{"formula": "KBaHgBi", "sg": "F-43m, No. 216", "xc": "WC", "cell volume per atom [Å3/atom]": 36}
{"formula": "h-BN", "case": "-3.6% uniaxial strain along [1-100]", "measured": "unstrained BN (P63/mmc): volume = 9.04 Å³/atom (diffraction)", "xc": "r2SCAN+rVV10", "cell volume per atom [Å3/atom]": 9}
{"formula": "HfPd3", "sg": "Pm-3m, No. 221", "measured": "HfPd3 (P63/mmc): volume = 15.57 Å³/atom (diffraction)", "xc": "r2SCAN meta-GGA", "cell volume per atom [Å3/atom]": 16}
{"formula": "B1 InP", "case": "-1% biaxial strain in the (001) plane", "measured": "unstrained InP (F-43m): volume = 25.41 Å³/atom (diffraction)", "xc": "r2SCAN-L", "cell volume per atom [Å3/atom]": 21}
{"formula": "YCu2BiO2Se2", "sg": "Cmm2, No. 35", "case": "at 15 GPa", "xc": "r2SCAN meta-GGA", "cell volume per atom [Å3/atom]": 15}
{"formula": "Nb7Co6 μ phase", "xc": "PET-OMAD-S (machine-learned potential)", "cell volume per atom [Å3/atom]": 14}
{"formula": "FeIr3", "sg": "I4/mmm, No. 139", "xc": "r2SCAN meta-GGA", "cell volume per atom [Å3/atom]": 14}
{"formula": "ZrNbVN3", "sg": "Imm2, No. 44", "case": "-1.6% biaxial strain in the (001) plane", "xc": "MACE-MPA-0 (machine-learned potential)", "cell volume per atom [Å3/atom]": 11}
{"formula": "Fe2Pt3Ni2", "sg": "Cm, No. 8", "case": "-3% biaxial strain in the (010) plane", "xc": "DFT (PBEsol)", "cell volume per atom [Å3/atom]": 13}
{"formula": "ordered Hg0.125Cd0.375Zn0.5Te", "sg": "R3m, No. 160", "xc": "Stillinger-Weber (force field)", "cell volume per atom [Å3/atom]": 31}
{"formula": "Ba2SnTiO6", "sg": "Fm-3m", "xc": "MACE-MPA-0 (machine-learned potential)", "cell volume per atom [Å3/atom]": 14}
{"formula": "ordered In0.8Ga0.2Sb", "sg": "I-4, No. 82", "xc": "PET-OMat-S (machine-learned potential)", "cell volume per atom [Å3/atom]": 35}
{"formula": "Sr2Cu3GaSn4", "sg": "P-4m2, No. 115", "xc": "PET-MAD-S 1.6 (machine-learned potential)", "cell volume per atom [Å3/atom]": 23}
{"formula": "PtRh5Al6", "sg": "Cmmm", "xc": "PET-OMat-S (machine-learned potential)", "cell volume per atom [Å3/atom]": 14}
{"formula": "PbZnSeTe", "sg": "P2/m, No. 10", "xc": "r2SCAN meta-GGA", "cell volume per atom [Å3/atom]": 26}
{"formula": "Li2CdSiTe4", "sg": "I-42m, No. 121", "xc": "DFT (PBEsol)", "cell volume per atom [Å3/atom]": 30}
{"formula": "Ba3Mn2O7", "sg": "Imm2, No. 44", "xc": "r2SCAN meta-GGA", "cell volume per atom [Å3/atom]": 14}
{"formula": "ordered ZnGeP0.5As1.5", "sg": "P1, No. 1", "case": "+2% uniaxial strain along [100]", "xc": "DFT (PBEsol)", "cell volume per atom [Å3/atom]": 22}
{"formula": "Cl", "sg": "I4/m, No. 87", "measured": "Cl (Cmce): volume = 27.89 Å³/atom (55 K, diffraction)", "xc": "rev-vdW-DF2", "cell volume per atom [Å3/atom]": 30}
{"formula": "Bi7PS12", "sg": "Pm, No. 6", "xc": "r2SCAN+D3(BJ)", "cell volume per atom [Å3/atom]": 25}
{"formula": "In2Mg2O5", "sg": "P-3m1, No. 164", "xc": "rev-vdW-DF2", "cell volume per atom [Å3/atom]": 12}
{"formula": "Mn2Ga2Si", "sg": "P-3m1, No. 164", "case": "-3% biaxial strain in the (0001) plane", "xc": "r2SCAN meta-GGA", "remark": "doubtful", "cell volume per atom [Å3/atom]": 14}
{"formula": "AuCu3-type YPt3", "measured": "volume = 16.93 Å³/atom (diffraction)", "xc": "rev-vdW-DF2", "cell volume per atom [Å3/atom]": 17}
{"formula": "TiPdGe", "sg": "Pnma, No. 62", "case": "+1% uniaxial strain along [001]", "measured": "unstrained TiPdGe (P-62m): volume = 15.52 Å³/atom (293 K, diffraction)", "xc": "DFT (PBEsol)", "cell volume per atom [Å3/atom]": 15}
{"formula": "SrCaMgAl7", "sg": "P-4m2", "case": "at 6 GPa", "xc": "DFT (PBEsol)", "cell volume per atom [Å3/atom]": 20}
{"formula": "Al3SbAs2", "sg": "P-3m1, No. 164", "case": "P-3m1 order with 17% unlike pairs", "xc": "r2SCAN meta-GGA", "cell volume per atom [Å3/atom]": 20}
{"formula": "HfMoW2Si4", "sg": "Pmmm", "xc": "r2SCAN meta-GGA", "cell volume per atom [Å3/atom]": 15}
{"formula": "HgZn6Te7", "sg": "R3m, No. 160", "xc": "MACE-MPA-0 (machine-learned potential)", "cell volume per atom [Å3/atom]": 31}
{"formula": "CCl2F2", "sg": "Fdd2", "xc": "rev-vdW-DF2", "cell volume per atom [Å3/atom]": 19}
{"formula": "BeHg4Se3S2", "sg": "Imm2, No. 44", "xc": "r2SCAN meta-GGA", "cell volume per atom [Å3/atom]": 25}
{"formula": "Mn2Co21B6", "sg": "Fm-3m, No. 225", "case": "at 1.5 GPa", "xc": "DFT (PBEsol)", "cell volume per atom [Å3/atom]": 9}
{"formula": "ZrTi5C4", "sg": "P3m1", "xc": "PET-OMAD-S (machine-learned potential)", "cell volume per atom [Å3/atom]": 13}